Calculated properties

Q: What does evGW0 give for antimonselite (antimony(III) selenide) (geometry from r2SCAN plus rVV10 nonlocal correlation)?
A: The theoretical band-gap energy is 1.5 eV.
Measurements on it find a band gap of 1.2 eV (orthorhombic).

Q: What does HSE06 hybrid DFT give for chalcanthite (CuSO4·5H2O)?
A: The theoretical band-gap energy is 4.4 eV.

Q: What does B3LYP give for NiPS3 in C2/m (remark: it relaxed far from the starting structure)?
A: The theoretical band-gap energy is 3.1 eV.
Experimentally, it has a band gap of 1.6 eV (monoclinic, approximate).

Q: What does HSE06 hybrid DFT give for brownmillerite-type dicalcium ferrite?
A: The theoretical band-gap energy is 3.3 eV.

Q: What does r²SCAN+rVV10 give for antifluorite Rb2O in Fm-3m?
A: The theoretical band-gap energy is 1.8 eV.

Task: estimate the HSE06 hybrid DFT result for low-temperature argyrodite Ag8SnSe6 (geometry optimized with r2SCAN) (remark: it relaxed far from the starting structure).
Answer: theoretical band-gap energy 0.8 eV
Experiment gives it an optical gap of 0.83 eV (β', 295 K, absorption edge).

Q: What does r²SCAN0 give for lithium tetrahydridoborate (LiBH4) in Pnma?
A: The theoretical band-gap energy is 9.4 eV.

Q: What does an optimally tuned hybrid give for layered lithium cobaltate (lattice parameters and atomic positions from r2SCAN+U)?
A: The theoretical band-gap energy is 2.9 eV.

Q: What does G0W0 from r²SCAN give for Cs2HgSe2 in Pbam (geometry from r2SCAN plus rVV10 nonlocal correlation)?
A: The theoretical band-gap energy is 3.8 eV.
As measured, Cs2HgSe2 (Pbam) has an optical gap of 3.0 eV (at an unstated temperature, by diffuse reflectance, on a powder).

Q: What does DD-r²SCANH with spin-orbit coupling give for CsBa2SnS4Cl in P21/c (geometry from r2SCAN plus rVV10 nonlocal correlation)?
A: The theoretical band-gap energy is 4.7 eV.
As measured, CsBa2SnS4Cl (α, monoclinic) has a band gap of 2.6 eV.

Q: What does PBE0 give for Cs2W3O9(TeO3) in P63?
A: The theoretical band-gap energy is 4.9 eV.

Q: What does r2SCAN meta-GGA give for europic fluoride (EuF3) in Pnma?
A: The theoretical band-gap energy is 0.8 eV.

Q: What does BLYP give for alpha-FeP4 in P21/c?
A: The theoretical band-gap energy is 0.8 eV.
Measurements on it find a band gap of 0.32 eV (monoclinic, 300 K, thermal gap, twice the resistivity activation energy, resistivity vs temperature).

Q: What does G0W0 from r²SCAN give for Cs2AgVS4 in Fddd (geometry from r2SCAN plus rVV10 nonlocal correlation)?
A: The theoretical band-gap energy is 2.9 eV.

Task: estimate the AM05 result for Ba3Tb2P4S16 in Pbcn (remark: 4f levels left out).
Answer: theoretical band-gap energy 2.4 eV

Task: estimate the PBEsol-1/2 result for orthoferrite samarium ferrite in Pnma (lattice parameters and atomic positions from r2SCAN+U) (remark: 4f levels left out).
Answer: theoretical band-gap energy 1.7 eV
Experimentally, it has an optical gap of 2.06 eV.

Q: What does r²SCAN, corrected for spin-orbit coupling give for La4InSbS9 in P41212?
A: The theoretical band-gap energy is 2.6 eV.
As measured, it has an optical gap of 2.07 eV.

Q: What does vdW-DF-cx give for orthorhombic silicon(IV) selenide in Ibam?
A: The theoretical band-gap energy is 1.5 eV.
In the lab, SiSe2 (phase not stated) shows a band gap of 2.4 eV.

Q: What does HISS give for osmium diantimonide (OsSb2) in Pnnm (geometry optimized with r2SCAN)?
A: The theoretical band-gap energy is 1.1 eV.
In experiments on it, the band gap is 0.2 eV.

Q: What does r²SCAN0 give for arsenous iodide (AsI3) in R-3?
A: The theoretical band-gap energy is 3.9 eV.
When AsI3 (R-3) is measured, the band gap is 2.08 eV (293 K, indirect, optical absorption).

Q: What does PBE0 give for cotunnite-type tin dichloride?
A: The theoretical band-gap energy is 4.7 eV.
When it is measured, the band gap is 3.9 eV.

Q: What does optB86b-vdW give for cristobalite-type BPO4 in I-4?
A: The theoretical band-gap energy is 7.4 eV.

Task: estimate the r²SCANh result for SrBi2O6 in P-31m.
Answer: theoretical band-gap energy 2.7 eV
Experiment gives it a band gap of 1.93 eV (PbSb2O6 type).

Task: estimate the TASK result for K2PdSe10 in Pbam (geometry from r2SCAN plus rVV10 nonlocal correlation).
Answer: theoretical band-gap energy 1.3 eV

Task: estimate the revPBE result for potassium monoferrite (KFeO2) in Pbca.
Answer: theoretical band-gap energy 1.8 eV

Task: estimate the r²SCAN0 result for cubic dimagnesium germanide (geometry optimized with r2SCAN).
Answer: theoretical band-gap energy 1.3 eV
Experimentally, it has a band gap of 0.54 eV (antifluorite, 298 K).

Task: estimate the r²SCAN+rVV10, corrected for spin-orbit coupling result for thorium oxide telluride (ThOTe) in P4/nmm.
Answer: theoretical band-gap energy 0.3 eV
Experimentally, it has an optical gap of 1.45 eV (at an unstated temperature, by optical absorption, on a single crystal).

Q: What does HSEsol give for bismuthinite (Bi2S3) in Pnma?
A: The theoretical band-gap energy is 2.0 eV.
In experiments on it, the band gap is 1.3 eV (orthorhombic).

Q: What does optB86b-vdW give for zinc-blende GaAs in F-43m?
A: The theoretical band-gap energy is 0.2 eV.
In experiments on it, the band gap is 1.43 eV (bulk).

Q: What does HSE06 hybrid DFT give for osmium digermanide (OsGe2) in C2/m?
A: The theoretical band-gap energy is 0.2 eV.

Task: estimate the HSEsol result for PbVO2(SeO3)F in Pbca.
Answer: theoretical band-gap energy 4.1 eV
Measurements on PbVO2(SeO3)F (orthorhombic) find a band gap of 2.69 eV.

Task: estimate the HSEsol result for α-beryllium dihydride.
Answer: theoretical band-gap energy 6.3 eV